Simulation summary

DFT (PBE) gives tetragonal Mo₅Si₃ (space group I4/mcm, No. 140) a cell volume per atom of 14.4 Å³/atom. In experiments on it, the volume is 14.17 Å³/atom (diffraction).
HSEsol gives InBiCs₂Cl₆ (space group C2/m, No. 12) a cell volume per atom of 35.1 Å³/atom.
r2SCAN+rVV10 predicts that TlHgSbTe3 (space group Cc) has a cell volume per atom of 32.6 Å³/atom.
r2SCAN+rVV10 gives VScAgSe₄ (space group Imma, No. 74) a cell volume per atom of 22.9 Å³/atom.
r2SCAN meta-GGA predicts that AlBe₄C₂N (space group P3̄m1, No. 164) has a cell volume per atom of 7.6 Å³/atom.
r2SCAN meta-GGA predicts that Ga₂Zn₃Te₂O₁₂ (space group C2, No. 5) has a cell volume per atom of 11.8 Å³/atom.
r2SCAN+rVV10 gives CdTe (space group P6₄22, No. 181) a cell volume per atom of 30.8 Å³/atom. Experimentally, CdTe (F-43m) has a volume of 34.01 Å³/atom (diffraction).
r2SCAN+rVV10 predicts that IrTe₆I₃ (space group R3̄c, No. 167) has a cell volume per atom of 34.5 Å³/atom.
r2SCAN meta-GGA gives Mn₂NbSb₃ (space group P6₃/mcm, No. 193) a cell volume per atom of 22.2 Å³/atom.
r2SCAN meta-GGA gives LaRh2B (space group Cmcm) a cell volume per atom of 16.4 Å³/atom.
r2SCAN meta-GGA gives RhUSi (space group P6̄2m, No. 189) a cell volume per atom of 17.8 Å³/atom.
DFT (PBE) gives Pt₂BaSi₂ (space group P4/nmm, No. 129) a cell volume per atom of 20.1 Å³/atom.